DFT results

crystal, space group, system, theory, remark, result, experiment
Sr₂CaPb₃O₉, Cmmm, -, DFT (LDA), -, energy of formation -1.93 eV/atom, -
FeSi, P6₃/mmc, relaxed from the NiAs structure type, DFT-PBE, -, density 6.030 g/cm³; mean distance to the nearest neighbour 2.371 Å; lattice constant a 2.755 Å; lattice constant c 7.035 Å; shortest distance from Fe to another atom 2.371 Å, FeSi (P213): density = 6.16 g/cm³ (X-ray)
YGaN₂, P3m1, -, DFT-r2SCAN, -, lowest optical phonon at the zone centre (negative if imaginary) 126.5 cm⁻¹, -
La₄Zr₃O₁₂, R3̄, under biaxial strain of -0.5% in the (0001) plane, DFT-PBEsol, -, lattice constant a 5.776 Å; lattice constant c 26.53 Å; density 6.638 g/cm³; mean distance to the nearest neighbour 2.134 Å; shortest distance from Zr to its first shell of neighbours 2.043 Å; longest distance from Zr to its first shell of neighbours 2.156 Å, -
cubic TiS₂, Fd3̄m, under biaxial strain of +1.5% in the (001) plane, PET-OMAD-S+D3(BJ) (machine-learned potential), -, volume 17.6 Å³/atom, unstrained TiS2 (C2/m): volume = 39.12 Å³/atom (diffraction)
AgMoO3, Pm-3m, on the lattice of AgNbO3, DFT-PBEsol, -, mean distance to the nearest neighbour 2.135 Å; mean distance from the Mo site to its 6 nearest neighbours 1.972 Å, -
Hf₂SnSiO₈, I4̄m2, -, HSE06@PBE, -, theoretical band gap 5.33 eV, -
LaYO₃, P3̄m1, -, DFT (LDA), -, lattice constant a 3.752 Å; lattice constant c 11.67 Å; density 6.442 g/cm³; mean distance to the nearest neighbour 2.313 Å; shortest distance from La to its first shell of neighbours 2.281 Å; longest distance from La to its first shell of neighbours 2.633 Å, -
CrReS₆, P4/m, in the MoReS₆ lattice, DFT-PBE, doubtful, density of states within about 0.2 eV of the Fermi level 0.493 states/eV per atom, -
4H-SiC, -, -, DFT-PBEsol, -, volume 10.3 Å³/atom, SiC (R3m): volume = 10.33 Å³/atom (diffraction)
CaB₂PtO₆, R3̄, under biaxial strain of +1.5% in the (101̄0) plane, SCAN, -, theoretical band gap 2.76 eV, -
ZrGeO₄, I4̄m2, under biaxial strain of +3% in the (110) plane, SevenNet-0 (machine-learned potential), -, volume 13.3 Å³/atom, unstrained ZrGeO4 (I41/a): volume = 10.41 Å³/atom (diffraction)
LiAgSb₂O₆, R32, -, DFT-PBEsol, doubtful: the gap is so narrow that the bands may be crossed or inverted, theoretical band gap 0.05 eV, -
beta-CuI, P6₃mc, -, PBE0, -, theoretical band gap 2.90 eV, CuI (F-43m): band gap = 2.95 eV (298 K)
purple plague (AuAl2), Fm-3m, -, DFT-PBE, -, elastic constant C44 49.48 GPa; Poisson's ratio (Hill average) 0.338; longitudinal speed of sound in a polycrystal 4.562 km/s; transverse speed of sound in a polycrystal 2.260 km/s; elastic Debye temperature 285.4 K, "Debye temperature = 297 K (CaF2 type, calorimetric, from 1.4-4.2 K heat capacity, low-temperature calorimetry)"
Al₂PAs, R3m, -, DFT (LDA), -, elastic constant C13 43.92 GPa; elastic constant C33 159.5 GPa; elastic constant C44 38.79 GPa; Poisson's ratio (Hill average) 0.273; Vickers hardness (empirical estimate) 6.670 GPa; longitudinal speed of sound in a polycrystal 6.712 km/s, -
Sn₇C, P4̄3m, under biaxial strain of -3% in the (001) plane, GFN1-xTB (tight binding), without LO-TO splitting, top optical phonon 512 cm-1, -
gamma-GeTe, -, -, DFT (LDA), doubtful: it includes the strain energy of another functional's geometry, energy relative to the rocksalt structure 7.42 meV/atom, -
Ni3Au, Pm-3m, -, PET-OMat-S (machine-learned potential), -, shear modulus (Hill average) 68.03 GPa; Young's modulus (Hill average) 181.9 GPa; elastic constant C11 241.2 GPa; elastic constant C12 158.5 GPa; elastic constant C44 95.02 GPa; Poisson's ratio (Hill average) 0.337, -
SnGe2N4, Imma, +1% biaxial strain in the (001) plane, DFT-PBEsol, -, "hole mass (harmonic mean over directions) 0.706 m_e; energy relative to the unstrained cell 2.360 meV/atom; mean in-plane stress, positive in tension 3.378 GPa", -
cubic Na₃SbSe₄, -, under biaxial strain of -2.4% in the (001) plane, DFT-PBEsol, -, "energy relative to the unstrained cell 3.546 meV/atom; mean in-plane stress, positive in tension -0.914 GPa", -
Zn₂GeSiN₄, Pc, -, vdW-DF, -, mean electron mass 0.28 m_e, -
ZnLi, Pm-3m, -, DFT-PBEsol, -, density 4.261 g/cm³; mean distance to the nearest neighbour 2.635 Å; lattice constant a 3.043 Å; mean distance from the Zn site to its 8 nearest neighbours 2.635 Å, -
SiO2, P6222, "-3% biaxial strain in the (0001) plane, other dimensions held", PBE+D3(BJ), -, theoretical smallest direct gap 7.228 eV, "unstrained SiO2 (P42/mnm): optical gap = 8.75 eV (single crystal, 290 K, optical absorption threshold)"